Calculated properties

r2SCAN+rVV10 run on KAg₂RuBr₈ [P1̄] finished: volume per atom = 28.0 Å^3/atom
r2SCAN run on BaMgGa₃ [Cmcm] finished: volume per atom = 25.5 Å^3/atom
r2SCAN run on Sc₈CuIn₃ [P6₃mc] finished: volume per atom = 22.2 Å^3/atom
r2SCAN+U run on CuZnPu₂O₈ [Cmmm] finished: volume per atom = 12.2 Å^3/atom
r2SCAN+rVV10 run on C₁₈H₉Cl₃FeI₂ [P1̄] finished: volume per atom = 13.5 Å^3/atom
r2SCAN run on hexagonal Lu₂O₃ finished: volume per atom = 12.7 Å^3/atom; vs experiment: Lu2O3 (I213): volume = 13.94 Å³/atom (diffraction)
r2SCAN run on Cu5GeP [P4/mmm] finished: volume per atom = 12.9 Å^3/atom
r2SCAN run on Sr₅Cd₄In [P4/mmm] finished: volume per atom = 33.1 Å^3/atom
r2SCAN+rVV10 run on C11H7AuIN [P-1] finished: volume per atom = 12.6 Å^3/atom; vs experiment: volume = 13.35 Å³/atom (296 K, diffraction)
r2SCAN run on Hf₃V₂Ga₃ [P6₃/mcm] finished: volume per atom = 17.3 Å^3/atom
r2SCAN run on ScNi₆Zn₆ [Immm] finished: volume per atom = 12.8 Å^3/atom
r2SCAN run on NbFeGe₂ [P4/nmm] finished: volume per atom = 15.3 Å^3/atom
r2SCAN run on V₂IrPd [P4/mmm] finished: volume per atom = 13.8 Å^3/atom
r2SCAN run on Ti₂FeNiBi₂ [I4̄2d] finished: volume per atom = 18.4 Å^3/atom
r2SCAN+rVV10 run on HgSn₃SbAs [P2₁/m] finished: volume per atom = 26.4 Å^3/atom
r2SCAN run on Mo₃Cr₃Ga₂ [R32] finished: volume per atom = 13.8 Å^3/atom